Formula & Symmetry & System & Functional & Remark & Result & expt. \\
\hline
C$_{5}$H$_{13}$Cl$_{3}$N$_{2}$Zn & P2$_{1}$, no. 4 & - & HSE06+D3 & - & volume 11 Å³/atom & volume = 11.21 Å³/atom (293 K, diffraction) \\
CePdAs2 & P4/nmm & - & hybrid DFT (HSE06) & doubtful: it includes the strain energy of another functional's geometry & formation energy -1.1 eV/atom & - \\
CoAg$_{5}$ & P4/mmm, no. 123 & - & DFT-PBEsol & - & formation energy 0.2 eV/atom & - \\
SrTe$_{3}$ & P$\bar{4}$2$_{1}$m, no. 113 & at a pressure of 1 GPa & r2SCANh & - & computed smallest direct gap 1.555 eV & - \\
L10 NiPt & P4/mmm, no. 123 & under +4.5% shear between [001] and [100] & v2-sregTM & - & computed band gap 0.0 eV & unstrained Pt0.5Ni0.5 (alloy, disordered fcc, Fm-3m): band gap = 0 eV (a metal, no gap) \\
rutile vanadium dioxide & P4$_{2}$/mnm, no. 136 & - & MS-B86bl & - & density of states within about 0.2 eV of the Fermi level 0.437 states/eV per atom; spin polarisation near the Fermi level 100 %; largest spin moment on one atom 1.124 μB & - \\
TiSn$_{3}$SSe$_{7}$ & P3m1, no. 156 & - & rVV10 & - & computed band gap 0.0 eV & - \\
Sb$_{4}$N$_{6}$Se & Pnnm, no. 58 & - & SevenNet-0 (machine-learned potential) & - & volume 21 Å³/atom & - \\
CaLi$_{2}$SiTe$_{4}$ & I$\bar{4}$2m, no. 121 & - & PET-OMat-S (machine-learned potential) & - & elastic constant C44 9.92 GPa; Poisson's ratio (Hill average) 0.335; longitudinal speed of sound in a polycrystal 2.999 km/s; transverse speed of sound in a polycrystal 1.492 km/s; elastic Debye temperature 161.8 K & - \\
BaCo$_{2}$Si & P6$_{3}$/mmc, no. 194 & -2.4% (0001) biaxial strain & DFT (LDA) & doubtful & volume 18 Å³/atom & - \\
RbCu4Bi3 & P4/mmm & - & DFT (r2SCAN) & - & volume 24 Å³/atom & - \\
NiPt$_{3}$Te$_{4}$ & Fmmm, no. 69 & +1% (001) biaxial strain & OFR2 & - & computed band gap 0.0 eV & - \\
ordered In$_{0.8}$Ga$_{0.2}$Sb & I$\bar{4}$, no. 82 & - & hybrid DFT (HSE06) & - & computed smallest direct gap 0.344 eV & In0.8Ga0.2Sb (alloy, F-43m): band gap = 0.23 eV (polycrystal, 300 K, electrical and optical) \\
SnGeSSe$_{3}$ & P3m1, no. 156 & +0.8% (0001) biaxial strain & BEEF-vdW & - & volume 27 Å³/atom & - \\
Lu3PdNi2 & P4/mmm & -1% biaxial strain in the (100) plane & MS0 & - & density of states within about 0.2 eV of the Fermi level 0.583 states/eV per atom & - \\
Sc$_{3}$InAl$_{2}$N$_{6}$ & Amm2, no. 38 & - & PET-OMAD-S (machine-learned potential) & - & volume 11 Å³/atom & - \\
KTaSe$_{2}$ & P6$_{3}$/mmc, no. 194 & - & MACE-MPA-0 (machine-learned potential) & - & shear modulus (Hill average) 34.81 GPa; Young's modulus (Hill average) 87.48 GPa; elastic constant C11 124.2 GPa; elastic constant C12 54.76 GPa; elastic constant C13 22.05 GPa; elastic constant C33 102.9 GPa & - \\
SnSi$_{2}$O$_{6}$ & C222, no. 21 & - & PBE0@PBE & - & computed smallest direct gap 5.976 eV & - \\
ordered LuTe$_{0.5}$S$_{0.5}$ & R$\bar{3}$m, no. 166 & - & hybrid DFT (HSE06) & - & formation energy -1.7 eV/atom & - \\
Y$_{2}$AuIr & Fm$\bar{3}$m, no. 225 & - & DFT-PBEsol & - & bulk modulus 119 GPa & - \\
W$_{3}$MoS$_{2}$Se$_{4}$Te$_{2}$ & P3m1, no. 156 & - & r2SCAN+D3(BJ) & - & formation energy -0.6 eV/atom & - \\
carbon disulfide & P4$_{2}$/mnm, no. 136 & - & DFT (LDA) & - & bulk modulus 9 GPa & - \\
S & P21/c & at 3 GPa & GW (G0W0 from r2SCAN) & - & computed smallest direct gap 3.362 eV & - \\
HfTiSe$_{3}$Te & Cm, no. 8 & - & rev-vdW-DF2 & - & formation energy -1.1 eV/atom & - \\
Ba2SiO4 & P21/m & -1.2% biaxial strain in the (100) plane & DFT (r2SCAN) & - & energy relative to the unstrained cell 1.722 meV/atom; mean in-plane stress, positive in tension -1.081 GPa & - \\
TlH$_{2}$N & P2$_{1}$/m, no. 11 & +1% (001) biaxial strain & vdW-DF2 & doubtful: a label or description may not fit the structure that was computed & hole mass (harmonic mean over directions) 0.790 m_e & - \\
ScSeCl & Pmmn, no. 59 & - & DFT (r2SCAN) & doubtful: it includes the strain energy of another functional's geometry & formation energy -2.2 eV/atom & - \\
ZrNiGe$_{4}$ & P4/mmm, no. 123 & -1% (001) biaxial strain & DFT (r2SCAN) & - & density of states within about 0.2 eV of the Fermi level 0.421 states/eV per atom; energy relative to the unstrained cell 1.812 meV/atom; mean in-plane stress, positive in tension -1.533 GPa & - \\
NbFe$_{2}$Co$_{8}$ & C2/m, no. 12 & - & hybrid DFT (HSE06) & - & density of states within about 0.4 eV of the Fermi level 0.381 states/eV per atom; spin polarisation near the Fermi level -35.87 %; largest spin moment on one atom 3.204 μB & - \\
RhCoAl & Fmmm, no. 69 & - & vdW-DF & - & magnetic moment 0.6 μB/atom & - \\
Sc$_{2}$CrNi$_{9}$ & P4/mmm, no. 123 & +1.5% [001] uniaxial strain & PBEsol+SOC & - & magnetic moment 0.1 μB/atom & - \\
LiTiRhSn & F-43m & on the lattice of LiZrRhSn & hybrid DFT (HSE06) & - & computed band gap 1.4 eV & - \\